Calculated properties

1. SnPbGe2Se4 (space group Pm), Cl substituting for Se (site 4 of 4), under +2.25% of biaxial strain in the (001) plane (on the ordered crystal's own axes), 12.5% Cl: r²SCAN+rVV10 calculated largest eigenvalue gap in the neighborhood of the Fermi level 0.729 eV, calculated occupied-unoccupied gap 0.000 eV
2. MoSe<sub>2</sub>, P<sub>Se</sub> in a sheet, 12.5% P doping: PW91 calculated largest eigenvalue gap in the neighborhood of the Fermi level 0.990 eV, calculated occupied-unoccupied gap 0.000 eV
3. Pb<sub>3</sub>Sn<sub>2</sub>S<sub>5</sub> (space group #12), Sb<sub>S</sub> (site 1 of 3), substituted fraction x = 1/15: LDA (remark: doubtful: the cells may differ in a second way, such as a distortion that only some of them made, so their differences needn't come from the stated change) calculated largest eigenvalue gap in the neighborhood of the Fermi level 0.336 eV, calculated occupied-unoccupied gap 0.000 eV
4. Ga<sub>3</sub>ScAl<sub>2</sub>N<sub>6</sub> (space group #157): HSE06 calculated largest eigenvalue gap in the neighborhood of the Fermi level 3.889 eV, calculated occupied-unoccupied gap 3.889 eV
5. α-MgCl2 (space group R-3m), Se substituting for Cl, under +2% of biaxial strain in the (0001) plane, 12.5% Se: PBEsol+D3(BJ) calculated largest eigenvalue gap in the neighborhood of the Fermi level 3.517 eV, calculated occupied-unoccupied gap 0.000 eV [experimental value: undoped MgCl2 (R-3m): band gap 9.2 eV]
6. ThPdSn (space group F-43m): PBE0 calculated largest eigenvalue gap in the neighborhood of the Fermi level 1.205 eV, calculated occupied-unoccupied gap 1.205 eV
7. Ga<sub>3</sub>Al<sub>3</sub>As<sub>3</sub>SbP<sub>2</sub> (space group #157), Si<sub>Ga</sub>, substituted fraction x = 1/9: PBEsol (remark: doubtful: the cell isn't fully relaxed) calculated largest eigenvalue gap in the neighborhood of the Fermi level 0.914 eV, calculated occupied-unoccupied gap 0.000 eV
8. novgorodovaite (CaCH<sub>2</sub>O<sub>3</sub>Cl): LDA calculated largest eigenvalue gap in the neighborhood of the Fermi level 3.444 eV, calculated occupied-unoccupied gap 3.444 eV
9. beta-SiC: HSE06@PBE calculated largest eigenvalue gap in the neighborhood of the Fermi level 2.283 eV, calculated occupied-unoccupied gap 2.283 eV [experimental value: band gap 2.3 eV]
10. ferroelectric LiNbO<sub>3</sub> (space group #161), Ti<sub>Nb</sub>, substituted fraction x = 1/8: LDA+U calculated largest eigenvalue gap in the neighborhood of the Fermi level 3.256 eV, calculated occupied-unoccupied gap 0.000 eV [experimental value: undoped LiNbO3 (trigonal, R3c): band gap 4.0 eV]
11. ordered Mo<sub>0.5</sub>W<sub>0.5</sub>O<sub>3</sub> (space group #99), V<sub>O</sub><sup>0</sup> (next to 1 Mo), 32 atoms/cell: PBE calculated largest eigenvalue gap in the neighborhood of the Fermi level 0.375 eV, calculated occupied-unoccupied gap 0.000 eV
12. rhombohedral alite (Ca<sub>3</sub>SiO<sub>5</sub>), N<sub>O</sub> (site 1 of 9), substituted fraction x = 1/15: PBEsol calculated largest eigenvalue gap in the neighborhood of the Fermi level 3.236 eV, calculated occupied-unoccupied gap 0.000 eV
13. Cu2O (space group Pn-3m), Ni substituting for Cu, 1 in 16: PBE0 calculated largest eigenvalue gap in the neighborhood of the Fermi level 2.465 eV, calculated occupied-unoccupied gap 2.465 eV, total magnetic moment per cell 1 μB, maximum spin magnetic moment on a single atom 0.755 μB [experimental value: undoped Cu2O (cuprite, Pn-3m): band gap 2.1 eV]
14. CsAuSe (space group Cmcm), neutral Cs-on-Au antisite, 24-atom cell: HSE06@PBE calculated largest eigenvalue gap in the neighborhood of the Fermi level 2.550 eV, calculated occupied-unoccupied gap 2.550 eV
15. ordered Ge<sub>0.4375</sub>Si<sub>0.5625</sub> (space group #156), Al<sub>Si</sub> (site 4 of 9), substituted fraction x = 1/27: LAK calculated largest eigenvalue gap in the neighborhood of the Fermi level 0.330 eV, calculated occupied-unoccupied gap 0.000 eV
16. LiH<sub>2</sub>OBr (space group #63), O<sub>i</sub><sup>0</sup>, 40 atoms/cell: r2SCAN calculated largest eigenvalue gap in the neighborhood of the Fermi level 3.329 eV, calculated occupied-unoccupied gap 3.329 eV
17. ordered Sn<sub>0.5</sub>GeSi<sub>1.5</sub>N<sub>4</sub> (space group #6): RPBE calculated largest eigenvalue gap in the neighborhood of the Fermi level 2.634 eV, calculated occupied-unoccupied gap 2.634 eV
18. ordered ZnSe<sub>0.5</sub>S<sub>0.25</sub>Te<sub>0.25</sub> (space group #6), Te<sub>Se</sub><sup>0</sup> (site 1 of 2), 32 atoms/cell: r²SCAN+D4 calculated largest eigenvalue gap in the neighborhood of the Fermi level 1.437 eV, calculated occupied-unoccupied gap 1.437 eV
19. rhombohedral Fe<sub>2</sub>S<sub>3</sub>O<sub>12</sub>, Al<sub>Fe</sub> (site 2 of 2), substituted fraction x = 1/4: PBE calculated largest eigenvalue gap in the neighborhood of the Fermi level 1.060 eV, calculated occupied-unoccupied gap 1.060 eV
20. ordered Sc<sub>0.25</sub>In<sub>0.25</sub>Al<sub>0.5</sub>N (space group #82), Sc<sub>In</sub><sup>0</sup>, 32 atoms/cell: revPBE calculated largest eigenvalue gap in the neighborhood of the Fermi level 2.821 eV, calculated occupied-unoccupied gap 2.821 eV
21. ordered W<sub>0.5</sub>Mo<sub>0.5</sub>S<sub>1.75</sub>Te<sub>0.25</sub> (space group #156), V<sub>W</sub><sup>0</sup> (site 1 of 2), 36 atoms/cell: HSE06@PBE calculated largest eigenvalue gap in the neighborhood of the Fermi level 0.871 eV, calculated occupied-unoccupied gap 0.871 eV
22. ordered In<sub>0.5</sub>Ga<sub>0.5</sub>S<sub>0.25</sub>Se<sub>0.75</sub> (space group #160), V<sub>Ga</sub><sup>0</sup> (next to 1 In and 3 S), 32 atoms/cell: PBE+D3(BJ) calculated largest eigenvalue gap in the neighborhood of the Fermi level 0.239 eV, calculated occupied-unoccupied gap 0.000 eV
23. Cd3Zn3Se2Te4 (space group P3m1), neutral Se vacancy (next to 3 Cd and 1 Zn), 36-atom cell: PBEsol calculated largest eigenvalue gap in the neighborhood of the Fermi level 0.391 eV, calculated occupied-unoccupied gap 0.391 eV
24. ordered Zn<sub>0.25</sub>Cd<sub>0.75</sub>S (space group #215): PBE0@PBE calculated largest eigenvalue gap in the neighborhood of the Fermi level 2.844 eV, calculated occupied-unoccupied gap 2.844 eV